Simulation summary

crystal	symmetry	case	theory	remark	calculated direct band gap [eV]	expt.
rhombohedral Li8HfO6	R-3, #148	-	HSE06@PBE	-	7.442	-
GaAlBN3	P3m1	-	GW (G0W0@PBE)	-	4.798	-
rhombohedral LiYS2	R-3m, #166	-	HSE06@PBE	-	4.094	-
orthorhombic ordered Sn0.5Si0.5O2	Cmmm, #65	biaxially strained by +1.5% in the (001) plane, cell otherwise fixed	GW (G0W0@PBE)	-	3.685	-
monoclinic Sc2In3B3N8	Pm, #6	-	DFT-r2SCAN	-	1.231	-
trigonal MgSiN2	P3m1, #156	+1% (0001) biaxial strain	DFT-PBE	-	1.407	MgSiN2 (Pna21): smallest direct gap = 6.35 eV (film, optical transmittance)
Al2AsSb	R3m	-	HSE06@PBE	-	0.957	-
B3PAsSb	P3m1	-	GLLB-SC	-	1.797	-
monoclinic CdSnO2	P21/m, #11	-	DFT (LDA)	-	1.075	-
Al5P2As3	R3m	-	DFT-PBEsol	-	2.080	-
In2SeS	Pm	-3% uniaxial strain along [100]	HSE06@PBE	-	1.352	-
hexagonal BeZnS2	P-6m2, #187	-	DFT-PBE	-	2.143	-
GeBi2Te4	-	2D slab, biaxial strain ε∥ = +1%	DFT-PBE	-	1.088	-
wurtzite CdTe	P63mc, #186	starting prototype: wurtzite	DFT-PBE	-	0.615	CdTe (P63mc): band gap = 1.47 eV (film, UV-Vis absorption)
Ga3P2As	Imm2	+2.4% uniaxial strain along [001]	DFT-PBEsol	-	0.761	-
hexagonal ZnSe	P63mc, #186	in the ZnS lattice	rev-vdW-DF2	-	1.996	unstrained ZnSe (wurtzite, P63mc): band gap = 2.8 eV (0 K, direct)
BN	-	2D slab	revPBE+D3(BJ)	-	4.687	-
trigonal Sn3BrI5	P3m1, #156	-	rVV10	-	1.508	-
Pb4TeSe3	Pm-3m	-	DFT-PBEsol	doubtful: the gap is so narrow that the bands may be crossed or inverted	0.019	-
orthorhombic HfZr2TiO8	Pmm2, #25	-	DFT-PBE	-	2.295	-
trigonal YAl5N6	P3m1, #156	biaxially strained by +4.5% in the (11-20) plane, cell otherwise fixed	DFT-PBE	-	2.425	-
Rb2PbSnIBr5	Pmmm	on the lattice of Cs2PbSnIBr5	vdW-DF-C09	-	0.716	-
marcasite-type RuAs2	Pnnm	-	DFT-HSE06	-	1.417	-
tetragonal CaCdHg6S8	P-42m, #111	under 8 GPa pressure	DFT-PBEsol	-	0.490	-